Computed values

Crystal	Symmetry	Case	Theory	Result	experimental value
La7Ni3	P63mc	+3% shear strain between [11-20] and [0001]	PBEsol	mean nearest-neighbor separation 2.806 Å; smallest first-neighbour distance of lanthanum 2.764 Å; maximum first-shell La–neighbour separation r$_{max}$ 3.088 Å	-
S1 Sn1	Cmcm	on the lattice of SnSe	r2SCAN+rVV10	calculated smallest valence-to-conduction band gap at the same k-point 1.058 eV	unstrained S1 Sn1 (orthorhombic puckered-layer (Pmcn), Pnma): smallest direct gap = 1.28 eV (300 K, polarized reflection/transmission)
Br1 I1 Pb1	P3m1	+1.6% biaxial strain in the (0001) plane	GW (G0W0@PBE)	calculated band gap E$_{g}$ 3.33 eV	-
S5 Se1 W3	-	nanosheet	GLLB-SC	calculated band gap E$_{g}$ 2.35 eV	-
B4 C4 Cu1 Li3	P2/m	+3% uniaxial strain along [001], other dimensions held	PBE	strain energy E$_{s}$ 3.733 meV atom⁻¹; uniaxial normal stress (compression negative) 5.143 GPa	-
WMoS2Se2	P3m1	-2% biaxial strain in the (0001) plane	r2SCAN+rVV10	lowest zone-center optical phonon frequency (negative if imaginary) 16.46 cm^-1	-
Heusler TiFe2Sn	Fm-3m	-	vdW-DF-cx	average volume per atom 13.5 A^3/atom	volume = 13.96 Å³/atom (diffraction)
As1 Mn1	Fm$\bar{3}$m	-	PBEsol	net spin moment 1.74 μ_B/atom	As1 Mn1 (phase not stated): saturation moment per atom = 1.7 μB (extrapolated to 50 at.% As and 0 K)